According to r2SCAN+rVV10, Ra7O4I6 [#12] has an average volume per atom of 36.7 A^3/atom. According to r2SCAN+rVV10, Au3RbTe2 [#164] has an average volume per atom of 31.9 A^3/atom. At the r2SCAN+U+rVV10 level, NbMnBr6 [#58] shows an average volume per atom of 29.4 A^3/atom. According to r2SCANh, ZnCaOS [#160] has an average volume per atom of 17.7 A^3/atom. As measured, RbGeCl3 (P21/m) has a volume of 30.86 Å³/atom (diffraction). According to r2SCAN+rVV10, RbGeCl3 [#221] has an average volume per atom of 27.9 A^3/atom. In experiments on Nb2SrLi2O7 (I4/mmm), the volume is 11.76 Å³/atom (diffraction). At the DFT (r2SCAN) level, Ruddlesden–Popper Nb2SrLi2O7 [#139] shows an average volume per atom of 11.8 A^3/atom. At the DFT (r2SCAN) level, Ba3AsI3 [#221] shows an average volume per atom of 46.9 A^3/atom. According to DFT (r2SCAN), ZrCdRbF7 [#11] has an average volume per atom of 14.5 A^3/atom. At the r2SCAN+U+rVV10 level, BaCo2O3 [Imm2] shows an average volume per atom of 14.4 A^3/atom. According to r2SCAN+rVV10, NH4CdCl3-type PbRbI3 has an average volume per atom of 42.3 A^3/atom. At the r2SCAN+U level, Cr2AlNa3O6 [#12] shows an average volume per atom of 9.9 A^3/atom. According to DFT (PBE), NiDyB4 [#74] has an average volume per atom of 10.3 A^3/atom. At the r2SCAN+D4 level, CNSeI [#62] shows an average volume per atom of 27.0 A^3/atom. According to DFT (r2SCAN), OsO3 [Fd-3m] has an average volume per atom of 16.0 A^3/atom. As measured, BiK3Se3 (P213) has a volume of 32.79 Å³/atom (100 K, diffraction). At the DFT (PBE) level, BiK3Se3 [#160] shows an average volume per atom of 40.1 A^3/atom. According to DFT (PBE), LaCsS2 [#166] has an average volume per atom of 33.1 A^3/atom. According to r2SCAN+U, Ba2FeNbO6 [Cmmm] has an average volume per atom of 13.5 A^3/atom. According to DFT (r2SCAN), Mn2FeWO6 [R3] has an average volume per atom of 11.1 A^3/atom. At the DFT (r2SCAN) level, Pb6Tl2Rh9Na2 [#191] shows an average volume per atom of 19.9 A^3/atom. At the DFT (r2SCAN) level, CsLaHf2S6 [P-31m] shows an average volume per atom of 33.1 A^3/atom. According to DFT (r2SCAN), YBiAl2O6 [Pmc21] has an average volume per atom of 10.5 A^3/atom. At the DFT (PBE) level, Cd2BP5 [#82] shows an average volume per atom of 19.1 A^3/atom. At the DFT (PBE) level, LaCa4Sb4 [#182] shows an average volume per atom of 31.2 A^3/atom. According to DFT (PBE), VTa3O6 [#193] has an average volume per atom of 11.6 A^3/atom.